{"compound": "2H-TaS2", "space_group": "P63/mmc", "lab value": "formation enthalpy -354 kJ/mol (powder, Kubaschewski's thermochemical tables)", "method": "DFT (LDA)", "formation energy from the elements [eV per atom]": -1.3}
{"compound": "monoclinic Al3PSbAs", "space_group": "Cm", "method": "DFT-PBEsol", "remark": "doubtful: it includes the strain energy of another functional's geometry", "formation energy from the elements [eV per atom]": -0.3}
{"compound": "rhombohedral GeBi2Se4", "space_group": "R3m", "system": "2D sheet, 1-layer", "method": "PET-OMat-S (machine-learned potential)", "remark": "doubtful: it includes the strain energy of another functional's geometry", "formation energy from the elements [eV per atom]": -0.3}
{"compound": "monoclinic GaAlIn3As5", "space_group": "Cm", "method": "DFT (LDA)", "remark": "doubtful: it includes the strain energy of another functional's geometry", "formation energy from the elements [eV per atom]": -0.3}
{"compound": "trigonal ordered Hf1.5Zr1.5O", "space_group": "P321", "method": "DFT-PBE", "remark": "doubtful: it includes the strain energy of another functional's geometry", "formation energy from the elements [eV per atom]": -1.4}
{"compound": "rhombohedral Sb2SeTe2", "space_group": "R3m", "method": "PBE+D3(BJ)", "formation energy from the elements [eV per atom]": -0.2}
{"compound": "W3S3TeSe2", "space_group": "Cm", "system": "sheet, 1 layer", "method": "PET-OMAD-S+D3(BJ) (machine-learned potential)", "formation energy from the elements [eV per atom]": -0.5}
{"compound": "orthorhombic ZnSiO3", "space_group": "Ibam", "lab value": "ZnSiO3 (phase not stated): formation enthalpy -1260 kJ/mol (298 K)", "method": "DFT-PBE", "remark": "doubtful: it includes the strain energy of another functional's geometry", "formation energy from the elements [eV per atom]": -2.2}
{"compound": "orthorhombic TaScBa2O6", "space_group": "Amm2", "method": "SevenNet-l3i5+D3(BJ) (machine-learned potential)", "formation energy from the elements [eV per atom]": -3.2}
{"compound": "orthorhombic ordered RuP0.5Sb0.5", "space_group": "Pmn21", "method": "PW91", "remark": "doubtful: it includes the strain energy of another functional's geometry", "formation energy from the elements [eV per atom]": -0.3}
{"compound": "In2AlAs3", "space_group": "Imm2", "method": "DFT (LDA)", "remark": "doubtful: it includes the strain energy of another functional's geometry", "formation energy from the elements [eV per atom]": -0.3}
{"compound": "tetragonal SnSi4C3Ge2", "space_group": "I-4m2", "method": "DFT-r2SCAN", "remark": "doubtful: it includes the strain energy of another functional's geometry", "formation energy from the elements [eV per atom]": 0.4}
{"compound": "orthorhombic ordered K0.75Li0.25Ge", "space_group": "Pnma", "method": "MACE-MPA-0 (machine-learned potential)", "formation energy from the elements [eV per atom]": -0.3}
{"compound": "tetragonal AlPt3", "space_group": "I4/mcm", "lab value": "AlPt3 (P4/mbm): formation enthalpy -280 kJ/mol (quoted from the de Boer 1988 and Pretorius 1991 compilations)", "method": "DFT-PBEsol", "formation energy from the elements [eV per atom]": -0.7}
{"compound": "tetragonal Zn2In3CdPt2", "space_group": "I4mm", "method": "PET-MAD-S 1.6 (machine-learned potential)", "formation energy from the elements [eV per atom]": -0.2}
{"compound": "tetragonal AuHf2", "space_group": "I4/mmm", "method": "DFT-r2SCAN", "remark": "doubtful: it includes the strain energy of another functional's geometry", "formation energy from the elements [eV per atom]": -0.5}